## Ta₂Hf (space group Fd3̄m)
r²SCAN results
density of states within about 0.2 eV of the Fermi level: 2.208 states/eV per atom

## SnC₅ (space group P3m1)
optB88-vdW results
density of states within about 0.2 eV of the Fermi level: 0.189 states/eV per atom

## MnHfGe (space group P6̄2m)
vdW-DF-cx results
density of states within about 0.2 eV of the Fermi level: 0.927 states/eV per atom
spin polarisation near the Fermi level: -22.79 %
largest spin moment on one atom: 2.239 μB

## NbTa₂N₃ (space group P6̄), -0.5% (101̄0) biaxial strain
GGA-PBEsol results
remark: doubtful
density of states within about 0.2 eV of the Fermi level: 0.105 states/eV per atom

## VH₂ (space group Fm3̄m), at the lattice parameters of TiH₂
r²SCAN results
density of states within about 0.2 eV of the Fermi level: 0.388 states/eV per atom
mean Fermi velocity: 3.599 10⁵ m/s
spin polarisation near the Fermi level: 27.30 %
largest spin moment on one atom: 1.647 μB

## PdCo₃ (space group P4/mmm)
vdW-DF-cx results
density of states within about 0.2 eV of the Fermi level: 1.148 states/eV per atom
mean Fermi velocity: 3.078 10⁵ m/s
spin polarisation near the Fermi level: -71.74 %
largest spin moment on one atom: 1.698 μB

## Pd₃IrSi₄ (space group Pm), at the lattice parameters of IrNi₃Si₄
LDA results
density of states within about 0.2 eV of the Fermi level: 0.188 states/eV per atom

## CuF₂ (space group P4₂/mnm)
LDA results
density of states within about 0.2 eV of the Fermi level: 1.015 states/eV per atom
largest spin moment on one atom: 0.000 μB
expt.: CuF2 (monoclinic distorted rutile, P21/c): ordered moment 0.75 μB (for Cu, neutron powder diffraction)